DFT results

| compound | space group | method | remark | result | experiment |
|---|---|---|---|---|---|
| rocksalt sodium bromide | Fm-3m, no. 225 | LDA | without LO-TO splitting | highest optical phonon frequency at Γ 153 1/cm | NaBr (Fm-3m): highest zone-centre phonon = 135 cm⁻¹ (film, far-infrared transmission) |
| PtCaH2 | R-3m, no. 166 | HSE06 | - | calculated VBM–CBM gap 1.36 eV | - |
| NaKC2 | Pmmn, no. 59 | PET-OMat-S (machine-learned potential) | - | atomic volume 20.5 A^3/atom | - |
| MgCd2Sn2Te5 | I-4m2 | AM05 | - | ΔEf -0.30 eV/atom | - |